DFT results

When YMgOsH6 (F-43m, No. 216) is calculated with DFT (r2SCAN), the volume per atom is 9.2 A^3/atom. When bismuth oxide fluoride (P2_13, No. 198) is calculated with DFT (r2SCAN), the magnetization M is 0.00 Bohr magnetons per atom. When Ca5Sb3H (P63/mcm) (no spin) is calculated with hybrid DFT (HSE06), the calculated direct band gap is 0.49 eV and the density ρ is 3.90 g/cm^3. We ran PET-OMat on Ca2PdAg2Zn4 (C2/m, No. 12) and found that its isochore slope dP/dT at 300 K computed with a machine-learned force field is 4.04 MPa/K. When K2Li3TlO4 (P-1, No. 2) is calculated with DFT (r2SCAN), the volume per atom is 13.7 A^3/atom. When monoclinic germanium arsenide is calculated with hybrid DFT (HSE06), the calculated E_gap is 0.95 eV. Experimentally, it has a band gap of 0.8 eV (monoclinic layered, single crystal, 77 K, scanning tunnelling spectroscopy). When ReO2I2 (I4/mmm, No. 139) is calculated with DFT (PBE), the magnetization M is 0.00 Bohr magnetons per atom. We ran r²SCAN, of the electrons alone, at long wavelengths on Na2AgAsCl6 (R3, No. 146) and found that its double refraction is 0.043 and its refractive index is 2.013. We ran DFT (r2SCAN) on AgMoO2(AsO4) (P2_12_12_1, No. 19) and found that its volume per atom is 13.8 A^3/atom. We ran DFT (r2SCAN) on CaGa2Br5Cl (P2_12_12_1, No. 19) (window: 120 400) and found that its position of the strongest Raman peak between 120 and 400 cm⁻¹ is 180 cm^-1, its absolute Raman efficiency of the dominant line in the 120–400 cm⁻¹ window is 258.1 10⁻⁹ per cm and steradian, its combined scattering efficiency of all Raman peaks from 120 to 400 cm⁻¹ (longitudinal optical phonons omitted) is 625.0 10⁻⁹ per cm and steradian, its integrated intensity of the strongest Raman peak between 120 and 400 cm⁻¹ relative to the whole spectrum is 27 % and its frequency of the highest optical mode at q = 0 neglecting LO–TO splitting is 341 cm^-1. We ran r²SCAN+rVV10 on BaAg2Se2 (I4_1/amd, No. 141) and found that its magnetization M is 0.00 Bohr magnetons per atom. When Ra2PtAu (Amm2) is calculated with DFT (PBEsol), the ω_ln is 6.4 meV and the twice the first moment of the Eliashberg function α²F(ω) is 13 meV². When Y2CF2 (R-3m, No. 166) (temperature: 600, doping: 20) is calculated with scattering in proportion to the density of states in r²SCAN with spin-orbit coupling, the S (n-type, 10²⁰ cm⁻³, 600 K, τ ∝ 1/DOS) is -205 μV K⁻¹ and the p-type Seebeck coefficient S (10²⁰ cm⁻³, 600 K, DOS-proportional scattering) is 407 μV K⁻¹. When CoSeBr (Pmmn, No. 59) is calculated with r²SCAN+rVV10, the solar-weighted absorptance of a planar surface is 60 %, the plasmonic quality factor −ε_1/ε_2 at 1064 nm is 0.00, the reflectivity at 1064 nm is 42 %, the T_vis (daylight, 10 nm thick film) is 40 % and the reflectance contrast between polarisations at 1064 nm is 37 points. When Li2Sn (I4/mmm, No. 139) is calculated with DFT (r2SCAN), the ΔH_f is -0.39 eV/atom. We ran DFT (r2SCAN) on BaMn2Ge2O7 (Cmcm, No. 63) and found that its density ρ is 4.40 g/cm^3, its energy relative to competing phases is 18 meV atom⁻¹ and its cohesive energy per atom is 5.16 eV/atom. When Cs2Mg3W4O16 (I-42d) is calculated with DFT (r2SCAN), the density ρ is 4.63 g/cm^3, the energy relative to competing phases is 72 meV atom⁻¹ and the cohesive energy per atom is 5.86 eV/atom. We ran DFT (r2SCAN) on BiCuO3 (R3c) and found that its ΔH_f is -0.92 eV/atom. When TaReO6 (P1, No. 1) is calculated with DFT (r2SCAN), the density ρ is 7.09 g/cm^3 and the cohesive energy per atom is 6.33 eV/atom. When LiCu2NbS4 (P-42m, No. 111) is calculated with DFT (r2SCAN), the density ρ is 3.24 g/cm^3, the energy relative to competing phases is 13 meV atom⁻¹ and the cohesive energy per atom is 4.37 eV/atom. When BeIn2F4 (Pnma, No. 62) is calculated with r²SCAN with independent particles and HSE06's gap, at 589 nm, the birefringence Δn at 589 nm for a photon energy below the direct gap is 0.229 and the sub-direct-gap refractive index n(589 nm) is 2.08. We ran G0W0 with spin-orbit coupling on chalcopyrite ZnSnP2 (I-42d) and found that its calculated E_gap is 1.64 eV. Measurements on it find a band gap of 1.66 eV (chalcopyrite, at Γ). We ran DFT (r2SCAN) on TiRe2Al (Fm-3m, No. 225) and found that its shear elastic modulus is 61.2 GPa and its Young's modulus is 169 GPa. When SrZn2 (Imma, No. 74) is calculated with DFT (r2SCAN), the density ρ is 5.18 g/cm^3, the energy relative to competing phases is -11 meV atom⁻¹, the cohesive energy per atom is 1.83 eV/atom and the DOS at the Fermi level is 0.52 per eV per atom.